Calculated properties

Q: What does r2SCAN shifted to the HSE06 gap give for ZnNbF6 (P312)?
A: The calculated absorption onset relative to the band gap is 0.04 eV, the absorption threshold for vertical transitions at α = 10 μm⁻¹ is 7.76 eV, the absorption coefficient at 589 nm from direct transitions is 0.00 per μm and the ideal solar cell efficiency η (thickness L = 0.5 μm, direct absorption) is 6.7 %.

Q: What does r2SCAN shifted to the HSE06 gap give for K3PbCd2F9 (P-3m1)?
A: The refractive index at 589 nm (E ⊥ c) is 1.54 and the refractive index n in the crystallographic c direction at λ = 589 nm is 1.56.

Task: estimate the r2SCAN+rVV10 result for CrZr3Te8 (R-3m).
Answer: average QTAIM atomic volume of Cr 12.5 Å3, average QTAIM atomic volume of Zr 14.8 Å3 and average QTAIM atomic volume of Te 39.0 Å3

Task: estimate the r2SCAN+rVV10 result for GdBiOSe2 (P4/nmm).
Answer: hole effective mass in the ab plane 0.12 m0

Q: What does r2SCAN give for YNb2O5N (P1)?
A: The calculated bandgap is 3.0 eV.

Task: estimate the r2SCAN+rVV10 result for Si2H6S (Pbcn).
Answer: average volume per atom 14 Å³/atom
Experimentally, it has a volume of 14.48 Å³/atom (diffraction).

Task: estimate the HSE06 result for CsRbSiS3 (C2/m).
Answer: calculated bandgap 4.0 eV

Task: estimate the r2SCAN+rVV10 result for Ba2RuRhSi2 (P-4m2).
Answer: λ at the reflectance dip 580 nm and R at the reflectance dip 28 %